10H-ZnS (P63mc): calculated and measured properties

Lattice constant a
- experiment: 3.824 Å (wurtzite 10H)
- calculated, HSE06: 3.836 Å
- calculated, PBE: 3.848 Å
- calculated, r2SCAN: 3.809 Å
- calculated, PBEsol: 3.789 Å

Lattice constant c
- experiment: 31.2 Å (wurtzite 10H)
- calculated, r2SCAN: 31.12 Å
- calculated, PBE: 31.45 Å
- calculated, HSE06: 31.34 Å
- calculated, PBEsol: 30.95 Å

Volume
- experiment: 19.76 Å³/atom (10-layer polytype, diffraction)
- calculated, Stillinger-Weber (force field): 19.75 Å³/atom
- calculated, PBE: 20.17 Å³/atom
- calculated, LDA: 18.71 Å³/atom
- calculated, PET-OMAD-S (machine-learned potential): 19.22 Å³/atom
- calculated, PET-OMat-S (machine-learned potential): 20.21 Å³/atom
- calculated, HSE06: 19.96 Å³/atom
- calculated, PBEsol: 19.21 Å³/atom
- calculated, PET-MAD-S 1.6 (machine-learned potential): 19.59 Å³/atom
- calculated, r²SCAN+D3(BJ)-ATM: 19.35 Å³/atom
- calculated, PET-MAD-S 1.6+D3(BJ) (machine-learned potential): 19.27 Å³/atom
- calculated, SevenNet-0 (machine-learned potential): 20.25 Å³/atom
- calculated, MACE-MPA-0 (machine-learned potential): 20.22 Å³/atom
- calculated, SevenNet-l3i5 (machine-learned potential): 20.24 Å³/atom
- calculated, r2SCAN: 19.57 Å³/atom